[DFT (PBE)] orthorhombic CrW2CN2 (Amm2): density of states N(E) averaged over approximately EF ± 0.2 eV = 0.474 states/eV per atom
[r2SCAN meta-GGA] monoclinic Mn2Ge2Se2TeS (Pm) (remark: not the ground state; doubtful): density of states N(E) averaged over approximately EF ± 0.2 eV = 0.039 states/eV per atom, spin polarization near the Fermi level = 34.13 %
[PBE+D3(BJ)] hcp Cd: density of states N(E) averaged over approximately EF ± 0.2 eV = 0.298 states/eV per atom, mean Fermi speed = 11.66 10⁵ m/s
[DFT (PBE)] CsCl-type HfCo (remark: doubtful): density of states N(E) averaged over approximately EF ± 0.2 eV = 0.837 states/eV per atom, spin polarization near the Fermi level = 3.25 %, directionally averaged bare plasma frequency = 5.002 eV, directionally averaged resistivity–mean free path product = 9.794 10⁻¹⁶ Ω m²
[DFT (PBEsol)] VSnS4, ultrathin sheet, in-plane strain: +0.75%, biaxial: density of states N(E) averaged over approximately EF ± 0.2 eV = 0.410 states/eV per atom, spin polarization near the Fermi level = 54.05 %, max. atomic spin moment ms = 0.699 μB, energy difference ΔE with respect to the unstrained lattice = 0.902 meV per atom, mean in-plane 2D stress (positive = tensile) = 0.658 N/m
[LDA (VWN)] hexagonal VSSe (P-6m2), (0001) plane strained biaxially by +2%, remaining dimensions unchanged: density of states N(E) averaged over approximately EF ± 0.2 eV = 0.863 states/eV per atom, spin polarization near the Fermi level = -16.85 %, max. atomic spin moment ms = 0.443 μB
[TPSS] hexagonal AgAl (P-6m2), biaxially strained by +1% in the (0001) plane: density of states N(E) averaged over approximately EF ± 0.2 eV = 0.247 states/eV per atom, mean Fermi speed = 10.00 10⁵ m/s, energy difference ΔE with respect to the unstrained lattice = 1.910 meV per atom, average in-plane normal stress (+ tensile, − compressive) = 1.658 GPa
[DFT (PBE)] L12 PdAu3 (Pm-3m): density of states N(E) averaged over approximately EF ± 0.2 eV = 0.377 states/eV per atom
[r²SCAN+rVV10] L12 MnPd3 (Pm-3m): density of states N(E) averaged over approximately EF ± 0.2 eV = 0.770 states/eV per atom, mean Fermi speed = 4.036 10⁵ m/s, spin polarization near the Fermi level = -33.84 %, max. atomic spin moment ms = 4.125 μB [experiment: MnPd3 (I4/mmm): ordered moment = 4 μB (powder, for Mn, neutron diffraction)]
[DFT (PBEsol)] trigonal ZrHf2C2Si (P3m1): density of states N(E) averaged over approximately EF ± 0.2 eV = 0.261 states/eV per atom
[DFT (PBE)] In3Ga (Cmmm), -1.5% biaxial strain in the (100) plane: density of states N(E) averaged over approximately EF ± 0.2 eV = 0.398 states/eV per atom
[r2SCAN meta-GGA] TiMoS4, ultrathin sheet: density of states N(E) averaged over approximately EF ± 0.2 eV = 0.486 states/eV per atom
[DFT (PBEsol)] NbBGe2 (R3m), on the lattice of VBGe2: density of states N(E) averaged over approximately EF ± 0.2 eV = 0.314 states/eV per atom, mean Fermi speed = 6.728 10⁵ m/s
[DFT (PBEsol)] tetragonal Pt6ZnSn (P4/mmm), uniaxial strain ∥ [001]: +1.2%: density of states N(E) averaged over approximately EF ± 0.2 eV = 0.693 states/eV per atom, energy difference ΔE with respect to the unstrained lattice = 1.153 meV per atom, uniaxial stress (tension positive) = 1.980 GPa
[WC] HgSiCSe, sheet: density of states N(E) averaged over approximately EF ± 0.2 eV = 0.424 states/eV per atom
[LDA (VWN)] Mn6IrPd (P-6m2), -0.8% uniaxial strain along [0001]: density of states N(E) averaged over approximately EF ± 0.2 eV = 0.741 states/eV per atom